PBEsol run on BaSn2Te3 [C2/c] (remark: doubtful) finished: direction-averaged optical dielectric constant = 12.73, directionally averaged long-wavelength refractive index = 3.567
DD-r2SCANH run on BaHfN2O8 [C2/m] finished: calculated smallest direct gap = 6.925 eV
LDA (VWN) run on LiMgLaPd2 [I-4m2], +1.6% strain applied along the [100] axis finished: mean density of states in a window of roughly ±0.2 eV centred on EF = 0.489 states/eV per atom
LDA run on ullmannite-type IrSbSe (remark: doubtful: it includes the strain energy of another functional's geometry) finished: formation enthalpy = -0.49 eV atom⁻¹
PBEsol run on MgCd2WN4 [I-42m] finished: static dielectric constant κ = 12.3
r2SCAN run on ZrTi2Pt3Si3 [P3m1], -1% biaxial strain in the (0001) plane finished: energy relative to the unstrained structure = 3.540 meV per atom, avg. in-plane stress (+ = tension) = -3.263 GPa
SevenNet-0 (machine-learned potential) run on V6Pd2CuAu [Amm2], -1% uniaxial strain along [001] finished: softest optical mode frequency at q = 0 (negative if unstable) = 48.03 cm^-1
PBEsol run on Si4GeSn3 [R3m], (0001) in-plane biaxial strain of -2% (remark: without LO-TO splitting) finished: top zone-centre optical mode = 441 cm^-1
HSE06 run on TiMo3C2N2 [P-3m1] finished: mean density of states in a window of roughly ±0.2 eV centred on EF = 0.285 states/eV per atom
MACE-MPA-0 (machine-learned potential) run on MgScSn2 [P4/mmm] finished: Hill-averaged shear modulus GH = 18.62 GPa, Hill Young's modulus EH = 50.35 GPa, C11 = 71.22 GPa, C12 = 54.80 GPa, C13 = 39.52 GPa, C33 = 101.0 GPa
PET-MAD-S 1.6 (machine-learned potential) run on LuIn2S4 [Imma] finished: Hill-averaged shear modulus GH = 14.55 GPa, Hill Young's modulus EH = 40.38 GPa, highest zone-center phonon frequency of the computed cell = 295.7 cm^-1, Poisson's ratio (Hill) = 0.388, longitudinal wave speed cL in a polycrystal = 3.929 km/s, transverse elastic wave velocity in the polycrystal = 1.684 km/s
LDA run on Ge4SSe2Te [Cmmm] finished: mean atomic volume = 21.9 A^3/atom
rev-vdW-DF2 run on AlB2-type TaB2 [P6/mmm] finished: mean atomic volume = 9.1 A^3/atom [measured: volume = 8.98 Å³/atom (diffraction)]
HSE06 run on Hf3SiC [Cmcm] finished: mean density of states in a window of roughly ±0.2 eV centred on EF = 0.387 states/eV per atom
HSE12s run on NaMgAsO4 [I-4] finished: calculated energy band gap = 6.15 eV
PBEsol run on Ca2In [I4/mmm] finished: mean density of states in a window of roughly ±0.2 eV centred on EF = 0.670 states/eV per atom, mean Fermi speed = 5.540 10⁵ m/s, intraband plasma frequency ωp (isotropic average) = 4.623 eV, ab-plane unscreened plasma frequency = 4.540 eV, Drude plasma frequency for light polarized along c = 4.784 eV, ρ0λ averaged over transport directions = 15.42 10⁻¹⁶ Ω m²
PET-OMAD-S (machine-learned potential) run on InAl3AsSb3 [R3m] finished: K0 = 51 GPa
HSE06 run on L12 FePt3 [Pm-3m], -0.8% biaxial strain in the (001) plane (remark: not the ground state) finished: magnetic moment per atom = 1.32 μB/atom [measured: unstrained FePt3 (disordered fcc, Fm-3m): saturation moment per atom = 1 μB (disordered by cold working, low temperature)]
r2SCAN run on AuAgSn [P4/nmm] finished: density = 11.53 g/cc, average nearest-neighbour interatomic distance = 2.803 Å, lattice parameter a = 4.155 Å, unit cell dimension c = 7.069 Å, average Ag-site bond length (8 nearest neighbors) = 2.924 Å
HSE06+D3(BJ) run on LaSc2F3At6 [Cm] finished: softest optical mode frequency at q = 0 (negative if unstable) = 49.45 cm^-1
PBEsol+DMFT run on AuCrS2 [R-3m], -1% biaxial strain in the (10-10) plane finished: maximum long-time d-shell magnetic moment in the paramagnetic phase = 3.106 Bohr magnetons, largest instantaneous d-shell magnetic moment = 3.316 Bohr magnetons
EAM (force field) run on MgCuAl4 [C2/m] finished: Hill-averaged shear modulus GH = 24.74 GPa, Hill Young's modulus EH = 68.62 GPa, Poisson's ratio (Hill) = 0.387, longitudinal wave speed cL in a polycrystal = 6.413 km/s, transverse elastic wave velocity in the polycrystal = 2.755 km/s, Debye temperature ΘD from the average sound velocity = 363.1 K
optPBE-vdW run on HfTi3Sn8 [P422] (remark: doubtful: the cell and its end members may not have kept one structure) finished: mixing enthalpy with respect to I4/mcm HfSn2 and I4/mcm TiSn2 = 2.943 meV per atom
HSE06 run on WNi2 [Immm] finished: K0 = 279 GPa